2H-stannic sulfide (space group P-3m1, trigonal), pressure: 3 GPa by LDA -> theoretical smallest direct gap 1.285 eV; vs expt.: SnS2 (CdI2 type, P-3m1) at ambient pressure: smallest direct gap = 2.88 eV (single crystal, forbidden direct transitions, optical absorption)
B1 common salt, pressure: 4 GPa by PBEsol -> theoretical smallest direct gap 5.519 eV; vs expt.: NaCl (NaCl type, Fm-3m) at ambient pressure: band gap = 8.5 eV
antifluorite dilithium selenide (space group Fm-3m, cubic), +1% uniaxial strain parallel to [111] by HSE06@PBE -> theoretical smallest direct gap 4.353 eV
GaInN₂ (space group R3m, rhombohedral) by PBE0@PBE -> theoretical smallest direct gap 1.773 eV; vs expt.: In0.5Ga0.5N (alloy, wurtzite, P63mc): band gap = 1.75 eV (film, 295 K, optical absorption)
PbSb2O6-type SrSb2O6 (space group P-31m) by PBE+D3(BJ) -> theoretical smallest direct gap 3.351 eV
orthorhombic silicon(IV) sulfide by GW (G0W0@LDA) -> theoretical smallest direct gap 4.683 eV
Ga₂S₃ (digallium trisulfide) (space group R-3c, rhombohedral) by r2SCAN -> theoretical smallest direct gap 1.365 eV; vs expt.: Ga2S3 (monoclinic, Cc): band gap = 3.05 eV (single crystal, 300 K, thermoreflectance)
KSnSb (space group P6₃mc, hexagonal), in the unit cell of KSnAs by HSE06@PBE -> theoretical smallest direct gap 1.917 eV
zinc blende boron monophosphide (space group F-43m, cubic), pressure: 3 GPa by GW (G0W0@PBE) -> theoretical smallest direct gap 4.304 eV; vs expt.: BP (F-43m): smallest direct gap = 4.25 eV (film, photo- and electroreflectance)
InAl3P4 (space group P-43m) by PBE -> theoretical smallest direct gap 1.790 eV
antifluorite disodium telluride, -2% uniaxial strain parallel to [001] by GW (G0W0@PBE) -> theoretical smallest direct gap 3.481 eV
wurtzite cadmium monosulfide (space group P6₃mc, hexagonal), pressure: 2 GPa by HSE06 -> theoretical smallest direct gap 2.074 eV; vs expt.: CdS (wurtzite, P63mc) at ambient pressure: band gap = 2.58 eV (exciton reflectance)
RbYS₂ (space group R-3m, rhombohedral) by PBEsol -> theoretical smallest direct gap 2.831 eV
BaAlGeH (space group P3m1, trigonal), +0.8% uniaxial strain parallel to [0001] by PBE0@PBE -> theoretical smallest direct gap 2.148 eV
cubic indium monoarsenide (space group F-43m, cubic) by HSE06 -> theoretical smallest direct gap 0.220 eV; vs expt.: band gap = 0.35 eV (bulk)
FeAs2 (space group Pnnm), +3% uniaxial strain along [100] by GW (G0W0@PBEsol) -> theoretical smallest direct gap 0.571 eV
GaB₂N₂P (space group I-4m2, tetragonal) by HSE06@PBE -> theoretical smallest direct gap 1.884 eV
LuNiSb (space group F-43m, cubic), in the unit cell of TiNiSb by PBEsol -> theoretical smallest direct gap 1.551 eV
ZrPtGe (space group F-43m, cubic), pressure: 6 GPa by GW (G0W0@PBEsol) -> theoretical smallest direct gap 2.456 eV
Ca₃NSb (space group Pm-3m, cubic), +0.8% uniaxial strain parallel to [001] by LDA -> theoretical smallest direct gap 0.206 eV
ZnS (zinc monosulfide) (space group F-43m, cubic), in the unit cell of ZnSe by rSCAN -> theoretical smallest direct gap 2.010 eV; vs expt.: unstrained ZnS (cubic, F-43m): band gap = 3.68 eV (298 K)
rock salt lithium iodide by GW (G0W0@LDA) -> theoretical smallest direct gap 6.220 eV; vs expt.: band gap = 6.0 eV
In₂ScN₃ (space group P-3m1, trigonal) by SCAN -> theoretical smallest direct gap 1.647 eV
δ-HAlO₂ (space group Pmn2₁, orthorhombic) by GW (G0W0@PBE) -> theoretical smallest direct gap 8.877 eV